First-principles data

compound, space group, case, functional, remark, volume [Å³/atom], expt.
Ta2V2HfCr7Mo4, No. 121, -, r2SCAN meta-GGA, -, 14.1, -
Pd2PtNiSi4, Amm2, -, PET-OMat-S (machine-learned potential), -, 13.9, -
Sc5HfN6, No. 12, uniaxial [100] strain of -0.5%, DFT (PBEsol), -, 11.1, -
NiAs-type TiS, -, -, r2SCAN+SOC, -, 14.8, volume = 15.18 Å³/atom (diffraction)
SrAg2S2, No. 141, uniaxial [100] strain of +1.5%, SevenNet-0 (machine-learned potential), -, 24.8, -
Ba3SrGe2O8, No. 38, -, r2SCAN meta-GGA, -, 14.4, -
C26H10F4S4, P21/c, at 0.5 GPa, rVV10, -, 10.9, "C26H10F4S4 (P21/c) at ambient pressure: volume = 11.46 Å³/atom (113 K, diffraction)"
LuSb2O4Cl, No. 123, -, LAK, -, 15.9, -
Au5Ni4, No. 12, moments aligned ferromagnetically, DFT (PBEsol), -, 14.1, -
Cs2KGaF6, Fm-3m, -, DFT (PBEsol), -, 17.9, -
YCu2Sn2, No. 129, +2% biaxial strain parallel to (001), r2SCAN meta-GGA, -, 20.6, -
MgAl2SnO6, P-3m1, -, r2SCAN meta-GGA, -, 11.3, -
In8P3Sb5, No. 21, -, DFT (PBEsol), -, 24.2, -
Sn2Ge3SSe4, No. 160, -, r2SCAN meta-GGA, -, 24.9, -
Cs2H2Te, C2/c, -1% biaxial strain in the (010) plane, DFT (PBEsol), -, 33.4, -
Cd5Zn2Se2Te5, No. 160, -, r2SCAN meta-GGA, -, 31.5, -
PNO2F6, No. 12, at 1 GPa, r2SCAN+D3(BJ), -, 10.9, -
paraelectric BaAl2O4, -, uniaxial [0001] strain of +1.2%, HSE06 hybrid DFT, -, 15.0, unstrained BaAl2O4 (P6322): volume = 14.82 Å³/atom (diffraction)
AlGa3TeSeS2, No. 1, "P1 ordered phase, 0% dissimilar pairs", rev-vdW-DF2, doubtful: it relaxed to a cell whose proportions differ from the given one's by over 8%, 24.8, -
C18H18Cl2N2O2, No. 2, -3% biaxial strain parallel to (010), r2SCAN+D3(BJ), -, 9.4, "unstrained C18H18Cl2N2O2 (P-1): volume = 10.47 Å³/atom (295 K, diffraction)"
C26H10N4S4, No. 2, -, r2SCAN+rVV10, -, 11.5, "volume = 12.22 Å³/atom (298 K, diffraction)"
Ag4Sn, No. 12, +2.4% biaxial strain parallel to (100), GAM, -, 20.2, -
CuSiP2, No. 122, -, PET-MAD-S 1.6 (machine-learned potential), -, 17.7, -
BaPbTa2O6, No. 123, -2% biaxial strain parallel to (001), r2SCAN meta-GGA, -, 13.2, -